* In₂Se₃ in Cc, #9: r2SCAN+rVV10 B0 28 GPa [measured: In2Se3 (beta' (monoclinic, layered), C2/m): bulk modulus 41.7 GPa (powder, synchrotron XRD in diamond anvil cell)]
* In₂Hf₆N in Fm3̄m, #225: r2SCAN B0 135 GPa
* U₂Ge₃Si₃ in Pmmm, #47: r2SCAN B0 99 GPa
* CaSiO3 in Pbca: r2SCAN B0 82 GPa [measured: CaSiO3 (cubic perovskite, Pm-3m): bulk modulus 236 GPa (300 K, isothermal, third-order Birch-Murnaghan fit, P-V equation of state)]
* Ti₂Ho₂O₇ in Fd3̄m, #227: r2SCAN B0 210 GPa [measured: bulk modulus 213 GPa (high-pressure X-ray diffraction)]
* Cu₃SiS₄ in Pmn2₁, #31: r2SCAN B0 89 GPa
* GaGeS₃ in P3̄1m, #162: r2SCAN+rVV10 B0 39 GPa
* Hg₂Mg₅Pr in Immm, #71: r2SCAN B0 50 GPa
* Y3GaO6 in R-3, no spin: r2SCAN B0 159 GPa
* Cu₂PdCa₂ in Immm, #71: r2SCAN B0 64 GPa
* rhombohedral BiFeO3 in R3c: r2SCAN+U+rVV10 B0 124 GPa [measured: bulk modulus 100 GPa (powder, synchrotron XRD in a diamond anvil cell at room temperature)]
* HgCu₂SiS₄ in I4̄2m, #121: r2SCAN B0 81 GPa
* TiV2C in P4/nmm: PBEsol B0 215 GPa
* Fe₃VP₄O₁₆ in Pm, #6: r2SCAN+U B0 62 GPa
* NaGd4S5 in R-3m: r2SCAN B0 68 GPa
* ZrBaN₂ in P4/nmm, #129: r2SCAN B0 108 GPa
* CrVO4-type InPO₄: r2SCAN B0 101 GPa [measured: bulk modulus 97 GPa (powder, synchrotron XRD in a diamond anvil cell)]
* V₂CaO₆ in C2/m, #12: r2SCAN+U B0 34 GPa [measured: bulk modulus 49.1 GPa (powder, high-pressure synchrotron X-ray diffraction)]
* Ba2CdS3 in Pnma: r2SCAN B0 45 GPa
* Ca₂Ge in Pnma, #62: r2SCAN B0 38 GPa
* HfSr₆O₈ in Fm3̄m, #225: r2SCAN B0 94 GPa
* Sc₂N in I4₁/amd, #141: r2SCAN B0 120 GPa
* GaMn₃V₂ in P3̄m1, #164: r2SCAN B0 90 GPa
* GaMnV₆ in P4/mmm, #123: r2SCAN B0 140 GPa